Calculated properties

InGa2AlO6 in R-3 | PET-OMat-S+D3(BJ) (machine-learned potential) | softest optical mode frequency at q = 0 (negative if unstable): 109.8 cm^-1 | Tr(κ_L)/3 at 300 K: 6.559 W m-1 K-1 | lattice contribution to the thermal conductivity normal to the c axis at 300 K: 6.426 W m-1 K-1 | c-axis lattice thermal conductivity at 300 K: 6.825 W m-1 K-1 | κ_l,avg (300 K, no isotope scattering): 6.574 W m-1 K-1
CHf4Mg2N in #164, lattice parameters set to Mg2Ti4CN values | r2SCAN | density of states within about 0.2 eV of the Fermi energy: 0.612 states/eV per atom
LaAuOS in P4/nmm | evGW@r²SCAN | calculated smallest direct gap: 1.400 eV
TaTiMo2Si4 in Pm | rev-vdW-DF2 (remark: doubtful: it includes the strain energy of another functional's geometry) | formation energy: -0.37 eV per atom
HfZrCN in Pmn21 | PBEsol | θ_D from elastic constants: 547.9 K
8H-SiC in P63mc, +1% biaxial strain in the (0001) plane | PBEsol | softest optical mode frequency at q = 0 (negative if unstable): 109.8 cm^-1 | Tr(κ_L)/3 at 300 K: 304.2 W m-1 K-1 | lattice contribution to the thermal conductivity normal to the c axis at 300 K: 344.3 W m-1 K-1 | c-axis lattice thermal conductivity at 300 K: 224.1 W m-1 K-1 | κ_l,avg (300 K, no isotope scattering): 340.5 W m-1 K-1; vs measured: unstrained SiC (4H, P63mc): thermal conductivity = 5 W/(cm K), or 500 W/(m K), thermal conductivity = 345 W/(m K) (single crystal, along c, 300 K, semi-insulating); unstrained SiC (6H, P63mc): thermal conductivity = 490 W/(m K) (single crystal, in the basal plane, 300 K, high purity)
CdHgSe2Te4Zn4 in #3 | r2SCAN | D_calc: 6.646 g/cc | mean NN distance: 2.628 Å | unit cell dimension a: 4.390 Å | lattice parameter b: 9.745 Å | c: 7.265 Å | β (conventional cell): 92.44 degrees
scandium gallium aluminum nitride (Sc2GaAlN4) in #123, -2.4% (001) biaxial strain | r2SCAN | cell volume per atom: 10.0 Å3/atom
intermetallic Ti3Pt in #223, [001], [110] shear strain component = +3% | revTPSS | density of states within about 0.2 eV of the Fermi energy: 1.229 states/eV per atom
intermetallic Cd3TiRh4 in #123 | TM | density of states within about 0.2 eV of the Fermi energy: 0.452 states/eV per atom
Li2AgAuZrS4 in I222 | B1WC | calculated smallest direct gap: 2.889 eV
h-BN in P63/mmc | rVV10 (remark: without LO-TO splitting) | highest phonon wavenumber at q = 0 (without LO–TO splitting): 1321 cm^-1; vs measured: highest zone-centre phonon = 1365 cm⁻¹ (hexagonal layered (h-BN), powder, Raman spectroscopy)
tin silicide (SnSi7) in #160 | GFN1-xTB (tight binding) (remark: doubtful: the gap is so narrow that the bands may be crossed or inverted) | calculated VBM–CBM gap: 0.13 eV
titanium nickel stannide in #194 | PBEsol | ρλ along the c-axis: 4.070 10⁻¹⁶ Ω m²
intermetallic TiRhPtAl in #119 | HSE06 (remark: without LO-TO splitting) | highest phonon wavenumber at q = 0 (without LO–TO splitting): 342 cm^-1
intermetallic NiSn in #198 | PET-MAD-S 1.6 (machine-learned potential) (remark: without LO-TO splitting) | highest phonon wavenumber at q = 0 (without LO–TO splitting): 198 cm^-1
As2CuSe2Tl3 in #115 | LDA (remark: doubtful: it includes the strain energy of another functional's geometry) | formation energy: -0.01 eV per atom
ZnCd3Se4 in Amm2 | SevenNet-0 (machine-learned potential) | highest Γ-point phonon frequency of the simulation cell: 193.9 cm^-1 | E_mix (ref. CdSe and ZnSe, both P42/mnm): 9.508 meV/atom
In2Ga2S3Te in P3m1 | r²SCAN+D3(BJ) | formation energy: -0.65 eV per atom
Sr2CaWO6 in I4/m | r2SCAN | formation energy: -3.06 eV per atom
intermetallic HfTi2In3 in #164 | PET-OMat-S (machine-learned potential) | softest optical mode frequency at q = 0 (negative if unstable): 50.90 cm^-1
intermetallic TiZn3 in #123 | HSE06 | cell volume per atom: 15.0 Å3/atom; vs measured: TiZn3 (Pm-3m): volume = 15.20 Å³/atom (diffraction)
cadmium zinc sulfide (CdZn3S4) in #215 | PBEsol | softest optical mode frequency at q = 0 (negative if unstable): 69.10 cm^-1 | Tr(κ_L)/3 at 300 K: 16.12 W m-1 K-1 | κ_l,avg (300 K, no isotope scattering): 17.22 W m-1 K-1
HfPtRuSb2Ti in #9 | PBEsol (remark: doubtful) | one-third of the trace of the high-frequency dielectric tensor: 18.39 | directionally averaged long-wavelength refractive index: 4.288
sodium tetrathioarsenate in #31 | r2SCAN | cell volume per atom: 27.0 Å3/atom
CsRbK2Au2Sb2 in Pm | HSE06 | calculated VBM–CBM gap: 1.59 eV
hafnium niobium nitride (HfNb2N) in #129 | OFR2 | formation energy: -0.94 eV per atom
O in Cmcm | r²SCAN+D3(BJ) | calculated VBM–CBM gap: 1.27 eV
thortveitite-type cobalt(II) pyroarsenate, external pressure of 15 GPa | PBEsol+DMFT (remark: doubtful: the result may owe much to the strain of another method's geometry) | calculated VBM–CBM gap: 3.10 eV
ytterbium silver silicide (YbAg2Si2) in #69 | r²SCAN-L | cell volume per atom: 18.9 Å3/atom
intermetallic V2CrFe in #5 | HSEsol | cell volume per atom: 11.4 Å3/atom
SrCa2Se3 in P-3m1, on the lattice of SrCa2S3 | HSE06 | calculated VBM–CBM gap: 2.68 eV